First-principles data

DFT-r2SCAN gives Cu<sub>2</sub>AlIn<sub>5</sub>P<sub>4</sub>S<sub>4</sub> (I-42m, No. 121) an E<sub>f</sub> of -0.54 eV atom⁻¹. DFT-PBEsol gives LaCuAl<sub>4</sub>Ge<sub>2</sub> (lanthanum copper aluminum germanide) (R-3m, No. 166) a volume per atom of 19.5 Å3/atom. SOGGA gives the Ti-Ni compound Ti<sub>3</sub>Ni<sub>13</sub> (P-6m2, No. 187) a magnetization M of 0.14 Bohr magnetons per atom. Experiment gives MoPt2 (Immm) at ambient pressure a volume of 14.77 Å³/atom (diffraction). HSE12s predicts that the Mo-Pt compound MoPt<sub>2</sub> (Immm, No. 71) (under 12 GPa) has a volume per atom of 14.3 Å3/atom. r2SCAN+D3(BJ) gives CH<sub>3</sub>N<sub>3</sub>O<sub>2</sub>Se (P-1, No. 2) (biaxial ε<sub>∥</sub> = +0.8%, (010) plane) (remark: doubtful) a harmonic average of the effective mass of holes over crystal directions of 3.712 m₀. BEEF-vdW gives RuTiTaO6 (P42nm) a mean density of states in a window of roughly ±0.4 eV centred on E<sub>F</sub> of 0.316 states/eV per atom, a degree of spin polarisation around E<sub>F</sub> of -69.43 % and a largest atomic spin magnetic moment of 0.775 μ_B. rMS-RPBEl predicts that Hf<sub>4</sub>C<sub>3</sub>Se (Cmmm, No. 65) has an E<sub>f</sub> of -0.87 eV atom⁻¹. BEEF-vdW predicts that CdSiF<sub>6</sub> (R-3, No. 148) has a conduction-band effective mass of 0.63 m₀. DFT-r2SCAN predicts that Ti<sub>2</sub>Fe<sub>2</sub>Co<sub>2</sub>AlGa (P-4m2, No. 115) (in the unit cell of Ti<sub>2</sub>Fe<sub>2</sub>Ir<sub>2</sub>AlGa) has a Hill-averaged shear modulus G<sub>H</sub> of 108.9 GPa, a Young's modulus E in the Hill approximation of 256.6 GPa, an elastic stiffness c11 of 278.8 GPa, an elastic stiffness c12 of 58.45 GPa and an elastic stiffness c13 of 61.80 GPa. DFT-HSE06 gives VCuTe<sub>2</sub> (vanadium copper telluride) (P2<sub>1</sub>/m, No. 11) a largest atomic spin magnetic moment of 2.233 μ_B. DFT (LDA) gives WC (tungsten carbide) (P4/nmm, No. 129) a mean density of states in a window of roughly ±0.2 eV centred on E<sub>F</sub> of 0.487 states/eV per atom and an avg. Fermi velocity v<sub>F</sub> of 7.024 10⁵ m/s. r2SCAN+D3(BJ) predicts that C<sub>2</sub>H<sub>6</sub>Cl<sub>5</sub>TaS (Cmc2<sub>1</sub>, No. 36) (remark: doubtful) has a harmonic average of the effective mass of holes over crystal directions of 6.702 m₀. PET-MAD-S 1.6 (machine-learned potential) predicts that ZnSiCl6 (R-3) has an E<sub>f</sub> of -1.12 eV atom⁻¹. r2SCAN+rVV10 predicts that C<sub>5</sub>H<sub>8</sub>F<sub>4</sub>N<sub>2</sub>O (C2/c, No. 15) (ε<sub>biax</sub> = +1.5% in the (001) plane, all other strains zero) (remark: doubtful) has a conduction-band effective mass of 2.71 m₀. DFT-PBEsol gives Cd<sub>3</sub>ZnTe<sub>2</sub>Se<sub>2</sub> (Pm, No. 6) (ordered P1 structure with 58% unlike-atom pairs) a volume per atom of 29.5 Å3/atom. MACE-MPA-0+D3(BJ) (machine-learned potential) predicts that Cs<sub>2</sub>Sn<sub>2</sub>STe<sub>2</sub> (C2/m, No. 12) (remark: without LO-TO splitting) has a highest Γ-point phonon frequency of 232 cm-1. DFT-HSE06 gives Cs<sub>2</sub>GeCl<sub>2</sub>At<sub>2</sub> (I4/mmm, No. 139) (in the unit cell of Cs<sub>2</sub>SnCl<sub>2</sub>At<sub>2</sub>) a calculated direct band gap of 2.308 eV and a harmonic average of the effective mass of holes over crystal directions of 1.025 m₀. EAM (force field) predicts that the Ti-Mo-Co compound TiMo<sub>4</sub>Co (C2/m, No. 12) has a Hill-averaged shear modulus G<sub>H</sub> of 90.92 GPa, a Young's modulus E in the Hill approximation of 234.9 GPa, a Poisson's ratio (Hill) of 0.292, a longitudinal wave speed c<sub>L</sub> in a polycrystal of 5.910 km/s, a polycrystalline transverse sound velocity of 3.205 km/s and a θ<sub>D</sub> from the mean sound velocity of 428.5 K. PET-OMat-S (machine-learned potential) gives MgSiBi<sub>2</sub> (P4/mmm, No. 123) an elastic stiffness c44 of 4.41 GPa, a Poisson's ratio (Hill) of 0.416, a longitudinal wave speed c<sub>L</sub> in a polycrystal of 2.899 km/s, a polycrystalline transverse sound velocity of 1.100 km/s and a θ<sub>D</sub> from the mean sound velocity of 125.7 K. DFT-PBEsol gives thortveitite-type In<sub>2</sub>Si<sub>2</sub>O<sub>7</sub> (under 10 GPa) a calculated electronic band gap of 3.25 eV. DFT-PBEsol gives Fe<sub>12</sub>GaGe<sub>3</sub> (iron gallium germanide) (Imm2, No. 44) (spin-paired calculation) a length of lattice vector a of 5.000 Å, a lattice constant b of 7.959 Å, a c of 8.660 Å, a mass per unit volume of 9.230 g/cm^3 and an average nearest-neighbour interatomic distance of 2.447 Å. PBEsol+U predicts that InFeGaF<sub>6</sub> (indium iron gallium fluoride) (C2, No. 5) (↑↑↓↓ spin order) has a magnetization M of 0.00 Bohr magnetons per atom. Experiment gives YCuO2 (phase not stated) an optical gap of 3.5 eV. GW (G0W0@HSE06) predicts that 2H-YCuO<sub>2</sub> (P6<sub>3</sub>/mmc, No. 194) has a calculated electronic band gap of 4.25 eV. DFT (LDA) gives wurtzite CuH (biaxial ε<sub>∥</sub> = +2.4%, (0001) plane) a harmonic average of the effective mass of holes over crystal directions of 0.413 m₀, an E<sub>strained</sub> − E<sub>unstrained</sub> of 3.725 meV per atom and a mean biaxial stress (tension positive) of 3.297 GPa. MACE-MPA-0 (machine-learned potential) predicts that the Cd-Zn compound CdZn<sub>5</sub> (Cmmm, No. 65) has an E<sub>f</sub> of 0.05 eV atom⁻¹. DFT-PBEsol gives BeCdHgSe3 (P3m1) an elastic stiffness c33 of 114.0 GPa, an elastic stiffness c44 of 17.43 GPa, a Poisson's ratio (Hill) of 0.354, a longitudinal wave speed c<sub>L</sub> in a polycrystal of 3.556 km/s, a polycrystalline transverse sound velocity of 1.688 km/s and a θ<sub>D</sub> from the mean sound velocity of 194.6 K. HSE06+D3 gives C<sub>4</sub>H<sub>9</sub>NO<sub>2</sub>Se (P-1, No. 2) a mass per unit volume of 1.972 g/cm^3, an average nearest-neighbour interatomic distance of 1.152 Å, a length of lattice vector a of 5.198 Å, a lattice constant b of 5.463 Å, a c of 11.61 Å and a Se-site bond distance averaged over the first neighbor shell of 1.468 Å. DFT-PBEsol predicts that In<sub>2</sub>Ga<sub>3</sub>N<sub>5</sub> (indium gallium nitride) (R3m, No. 160) (ε_[11-20] = -0.5%, uniaxial) has an E<sub>strained</sub> − E<sub>unstrained</sub> of 0.229 meV per atom and a uniaxial tensile stress (negative in compression) of -1.031 GPa. DFT-r2SCAN gives Pd10SeS7 (P1) (+2% uniaxial strain along [010], other dimensions held) a mean density of states in a window of roughly ±0.4 eV centred on E<sub>F</sub> of 0.433 states/eV per atom, an E<sub>strained</sub> − E<sub>unstrained</sub> of 3.933 meV per atom and a uniaxial tensile stress (negative in compression) of 3.574 GPa. DFT (LDA) gives In<sub>3</sub>CuAl<sub>3</sub>Ge<sub>2</sub> (indium copper aluminum germanide) (P-62m, No. 189) (remark: doubtful: it includes the strain energy of another functional's geometry) an E<sub>f</sub> of 0.05 eV atom⁻¹. HSE06@PBE predicts that PbMgS<sub>2</sub> (lead magnesium sulfide) (P3m1, No. 156) (under 2 GPa) has a calculated electronic band gap of 1.71 eV. HISS predicts that the Ti-Nb-Al compound TiNb<sub>2</sub>Al (P4<sub>2</sub>/mmc, No. 131) (in the unit cell of TiNb<sub>2</sub>Sn) has a mean density of states in a window of roughly ±0.2 eV centred on E<sub>F</sub> of 0.998 states/eV per atom.